PdTiTe<sub>4</sub> [P-3m1], constrained to the PtPdTe<sub>4</sub> lattice by OFR2 (remark: doubtful: the average over energy may be far from the value at the Fermi level itself, and can even change the other way) → density of electronic states g(E) within roughly 0.2 eV on either side of the Fermi level 0.525 states/eV per atom
AlGaSc<sub>2</sub>N<sub>4</sub> [P4/mmm] by DFT (r2SCAN) → atomic volume 10.3 A^3/atom
MgCaBa [I4mm] by DFT-PBEsol → atomic volume 39.6 A^3/atom
CdScAsS [R3m] by AM05 → formation energy -0.73 eV/atom
BaScAu2 [P4/mmm] by PET-OMat-S (machine-learned potential) → VRH shear modulus G 21.49 GPa, Hill-averaged Young's modulus 57.36 GPa, C<sub>11</sub> 77.12 GPa, C<sub>12</sub> 42.41 GPa, C<sub>13</sub> 45.24 GPa, C<sub>33</sub> 105.9 GPa
zinc-blende GaN, -1.2% (110) biaxial strain by DFT (LDA) → ΔE vs. the undeformed cell 4.231 meV atom⁻¹, direction-averaged in-plane stress σ<sub>ip</sub> (positive for tension) -5.123 GPa
Rb2CdF4 [I4/mmm] by DFT (LDA) → atomic volume 18.0 A^3/atom
NbAlO<sub>4</sub> [Pnc2], +1.6% axial strain in the [100] direction by hybrid DFT (HSE06) → calculated E<sub>gap</sub> 4.71 eV
Al<sub>4</sub>InAs<sub>3</sub>Sb<sub>2</sub> [Imm2] by DFT-PBEsol (remark: doubtful) → static dielectric constant 13.8
ZnLiCsF<sub>6</sub> [P312] by r2SCAN+D3(BJ)-ATM → calculated E<sub>gap</sub> 0.00 eV
MoHf<sub>3</sub>C<sub>2</sub>Si<sub>2</sub> [P3m1] by HISS → density of electronic states g(E) within roughly 0.2 eV on either side of the Fermi level 0.251 states/eV per atom
V3GaO8 [Cm] by PBEsol+DMFT → maximum PM-phase persistent d-shell moment 1.042 μB, highest instantaneous on-site magnetic moment of the d electrons 1.705 μB
TaTe [P-6m2] by hybrid DFT (HSE06) → density of electronic states g(E) within roughly 0.4 eV on either side of the Fermi level 0.551 states/eV per atom, highest Γ-point phonon frequency of the simulation cell 210.6 cm-1
KH<sub>2</sub>I [Pmmn] by optB88-vdW → softest optical mode frequency at q = 0 (negative if unstable) -173.8 cm-1
NiNbGe [F-43m] by DFT-PBEsol → C<sub>44</sub> 76.08 GPa, orientationally averaged unscreened plasma frequency 4.208 eV, (ρλ)_avg over directions 9.360 10⁻¹⁶ Ω m², ν<sub>H</sub> 0.323, speed of sound (longitudinal, polycrystalline) 5.850 km/s, polycrystalline transverse sound velocity 2.991 km/s
KNa<sub>2</sub>PS<sub>4</sub> [I-42m] by SG4 → C<sub>44</sub> 9.33 GPa
Mn<sub>2</sub>Fr<sub>2</sub>BrCl<sub>5</sub> [Amm2], +1.6% axial strain in the [100] direction by DFT-PBEsol (remark: not the ground state) → calculated E<sub>gap</sub> 1.10 eV
InGaZnO4 [R3m], +2% uniaxial strain along [0001] by DFT-PBEsol → ΔE vs. the undeformed cell 2.601 meV atom⁻¹, uniaxial stress (tension positive) 3.617 GPa
Pb<sub>3</sub>SrS<sub>4</sub> [Pm-3m] by MVS → electron effective mass m* 0.16 m_0
PdNb [Pmma] by HISS → atomic volume 15.9 A^3/atom
Zn<sub>3</sub>LiTlO<sub>4</sub> [Cm] by MN15-L → electron effective mass m* 0.57 m_0
Mo3Ir [Pm-3n], at 5 GPa by BEEF-vdW → atomic volume 15.3 A^3/atom
Ta<sub>2</sub>Si [I4/mcm], +2.4% (110) biaxial strain by DFT (r2SCAN) → softest optical mode frequency at q = 0 (negative if unstable) 93.62 cm-1
SnCd<sub>3</sub>S<sub>3</sub>Te [R3m] by DFT (r2SCAN) → softest optical mode frequency at q = 0 (negative if unstable) 47.06 cm-1
In<sub>2</sub>Au<sub>2</sub>TeSe<sub>3</sub> [P1] by DFT (r2SCAN) → ρ 7.074 g/cm³, ⟨d<sub>NN</sub>⟩ 2.545 Å, cell parameter a 4.437 Å, b 7.077 Å, unit-cell parameter c 7.501 Å, average distance between Te and its 3 nearest neighbours 2.649 Å
Cs2TeCl4I2 [I4/mmm] by r2SCAN+rVV10 → calculated lowest direct band-gap energy E<sub>dir</sub> 2.082 eV
BaCu2O2 [I41/amd], +6.75% shear strain between [001] and [100] by DFT (r2SCAN) → softest optical mode frequency at q = 0 (negative if unstable) 49.45 cm-1, mean high-frequency relative permittivity 5.572, polarization-averaged long-wavelength refractive index 2.361
KClF<sub>6</sub> [R-3] by r2SCAN+D4 → atomic volume 13.8 A^3/atom
PbCdAu<sub>2</sub>S<sub>2</sub>Se<sub>2</sub> [Fmm2] by PET-OMAD-S (machine-learned potential) → atomic volume 26.1 A^3/atom
TaPd2 [Immm], -1.5% uniaxial strain along [001] by OFR2 → density of electronic states g(E) within roughly 0.2 eV on either side of the Fermi level 0.586 states/eV per atom, mean carrier speed at the Fermi energy 5.309 10⁵ m/s, ΔE vs. the undeformed cell 2.908 meV atom⁻¹, uniaxial stress (tension positive) -4.092 GPa
chalcopyrite GaAgSe<sub>2</sub> [I-42d], +1.6% axial strain in the [110] direction by DFT-PBEsol (remark: without LO-TO splitting) → ω<sub>max</sub>(Γ) 237 cm-1; vs measured: unstrained GaAgSe2 (I-42d): highest zone-centre phonon 252.1 cm⁻¹ (polarised infrared spectroscopy)
TiSi<sub>3</sub>C<sub>4</sub> [P-4m2], pressure: 16 GPa by PET-OMat-S (machine-learned potential) → κ<sub>l</sub>,avg (300 K) 111.5 W m⁻¹ K⁻¹, κ<sub>L</sub> (⊥ c, 300 K) 144.7 W m⁻¹ K⁻¹, phonon thermal conductivity along the c-axis at 300 K 45.14 W m⁻¹ K⁻¹, average lattice thermal conductivity of the isotopically pure crystal at 300 K 124.9 W m⁻¹ K⁻¹